Within r2SCAN+U, LiVSi2O6 (C2/c) is found to have a mean Bader basin volume (Li) of 3.4 Å³, a mean Bader basin volume (V) of 7.9 Å³, a mean Bader basin volume (Si) of 2.7 Å³ and a mean Bader basin volume (O) of 14.5 Å³.
SrAg2Al2 (I4/mmm) was studied in r2SCAN, where its unscreened plasma energy of free electrons equals 5.70 eV, its least unscreened plasma energy over polarisations equals 5.36 eV, its lowest plasmon equals 9.51 eV, its plasmonic quality −ε1/ε2 at 633 nm equals 0.93, its sunlight absorbed by an opaque piece equals 28 % and its daylight through a 10 nm film equals 37 %.
KAgZnSe2 (Cmme, No. 67) was studied in r2SCAN+rVV10, where its electrons per atom (filled shells, Se 4p) equals 5.1 and its band centre from the valence band top (filled shells, Se 4p) equals -2.48 eV.
Within r2SCAN, Y6CoS5 (C2/m) (remark: metallic, and in good metals electrons carry most of the heat) is found to have a bulk over shear modulus of 1.52, a longitudinal sound speed of 5.64 km/s, a transverse sound speed of 3.34 km/s, a mean sound speed of 3.70 km/s, a Debye temperature of 395 K and a minimum lattice thermal conductivity of 0.88 W/(m K).
Rb2PuS3 (C2/m, No. 12) was studied in r2SCAN+rVV10, where its effective density of valence states at 300 K equals 3.6e+20 per cm³, its distance to the next valence band of its spin equals 0.00 eV and its distance to the valence top of the other spin equals 0.51 eV.
Ca3Fe2Si4O14 (C2/c, No. 15) was studied in HSE06, where its sizes of the largest moments within atomic spheres (Fe) equals 3.93 μB.
Within r2SCAN, Y3Ni2Zn9 (Immm, No. 71) is found to have a mean Bader charge (Y) of 1.65 e, a mean Bader charge (Ni) of -0.56 e and a mean Bader charge (Zn) of -0.43 e.
Within r2SCAN, Ti5Al2C2N (R-3m, No. 166) is found to have an electrons per atom (filled shells, Ti 3d) of 2.8, a band centre from the Fermi level (filled shells, Ti 3d) of -2.56 eV, an electrons per atom (filled shells, Al 3p) of 2.3, a band centre from the Fermi level (filled shells, Al 3p) of -2.72 eV, an electrons per atom (filled shells, C 2p) of 3.3 and a band centre from the Fermi level (filled shells, C 2p) of -3.31 eV.
CaMgRh (Pnma, No. 62) was studied in r2SCAN, where its field gradient Vzz (Ca) equals 1.09 ×10²¹ V/m², its field gradient's asymmetry (Ca) equals 0.05, its quadrupole coupling size (Ca) equals 1.08 MHz, its highest NQR line (Ca) equals 0.231 MHz, its field gradient Vzz (Mg) equals -0.52 ×10²¹ V/m² and its field gradient's asymmetry (Mg) equals 0.12.
Within r2SCAN, La2Rh5ZnB2 (P4/mbm, No. 127) is found to have a permittivity at 633 nm (ε1) of 3.8 and a permittivity at 633 nm (ε2) of 19.
Er3NiAl3Ge2 (P-62m, No. 189) was studied in r2SCAN, where its electrons per atom (filled shells, Er 5d) equals 2.3, its band centre from the Fermi level (filled shells, Er 5d) equals -2.81 eV, its electrons per atom (filled shells, Ni 3d) equals 8.8, its band centre from the Fermi level (filled shells, Ni 3d) equals -2.45 eV, its electrons per atom (filled shells, Al 3p) equals 2.2 and its band centre from the Fermi level (filled shells, Al 3p) equals -3.64 eV.
Within r2SCAN, In3Sn2 (R-3m, No. 166) is found to have a states at the Fermi level per eV per atom of its element (In 5s) of 0.14, a states at the Fermi level per eV per atom of its element (In 5p) of 0.31, a states at the Fermi level per eV per atom of its element (Sn 5s) of 0.092 and a states at the Fermi level per eV per atom of its element (Sn 5p) of 0.43.
Within r2SCAN, MoCo5 (P-62m) is found to have an interband ε2 (0.5 eV) of 94, an interband ε2 (0.75 eV) of 49, an interband ε2 (1 eV) of 37, an interband ε2 (1.25 eV) of 43, an interband ε2 (1.5 eV) of 42 and an interband ε2 (2 eV) of 37.
Sc3Au2Ga (P4/mmm, No. 123) was studied in r2SCAN, where its bulk modulus equals 104 GPa.
Within r2SCAN+rVV10, C14H16MnN2O6 (P21/c, No. 14) is found to have a calculated band gap of 1.65 eV.
Ba3Se2S (C2/c, No. 15) was studied in r2SCAN+rVV10, where its elastic constant (C44) equals 33.4 GPa, its elastic constant (C55) equals 33.5 GPa, its elastic constant (C66) equals 25.2 GPa, its elastic constant (C15) equals -12.0 GPa, its elastic constant (C25) equals 11.8 GPa and its elastic constant (C35) equals -0.2 GPa.
Yb5Ru19P12 (P-62m, No. 189) was studied in r2SCAN, where its sizes of spin moments (with spin-orbit coupling, Yb) equals 0.26 μB and its net spin moment (with spin-orbit coupling) equals 1.91 μB per formula unit.
Ca5YbO6 (C2/m) was studied in r2SCAN, where its nearest neighbours (Yb–O) equals 2.38 Å and its nearest neighbours (Ca–O) equals 2.39 Å.
Within r2SCAN, W3Mo5 (Pmm2, No. 25) is found to have a resistivity times mean free path along worst axis of 7.70 ×10⁻¹⁶ Ω m².
In the lab, Ta2O5 (Amm2) shows a band gap of 4.0 eV (powder, diffuse reflectance). In the lab, Ta2O5 (orthorhombic) shows a band gap of 4.1 eV. Within HSE06, Ta2O5 (C2/m, No. 12) is found to have a calculated least direct gap of 4.48 eV, a calculated band gap with spin-orbit coupling of 3.80 eV and a calculated least direct gap with spin-orbit coupling of 4.41 eV.
Mn3Rh12Ir (P4/mmm, No. 123) was studied in r2SCAN, where its mean Bader charge (Mn) equals 0.91 e, its mean Bader charge (Rh) equals -0.22 e and its mean Bader charge (Ir) equals -0.13 e.
RbAgUS3 (Cmcm, No. 63) was studied in r2SCAN+rVV10, where its band centre from the valence band top (filled shells, U 5f) equals -0.93 eV, its electrons per atom (filled shells, S 3p) equals 4.7 and its band centre from the valence band top (filled shells, S 3p) equals -3.10 eV.
SrCaLa2Pt (P4/mmm) was studied in r2SCAN, where its interband ε2 (0.5 eV) equals 50, its interband ε2 (0.75 eV) equals 34, its interband ε2 (1 eV) equals 25, its interband ε2 (1.25 eV) equals 23, its interband ε2 (1.5 eV) equals 18 and its interband ε2 (2 eV) equals 12.
ScHf5P6 (C2/m, No. 12) was studied in r2SCAN, where its interband ε2 (0.5 eV) equals 36, its interband ε2 (0.75 eV) equals 14, its interband ε2 (1 eV) equals 9.8, its interband ε2 (1.25 eV) equals 7.4, its interband ε2 (1.5 eV) equals 5.9 and its interband ε2 (2 eV) equals 7.3.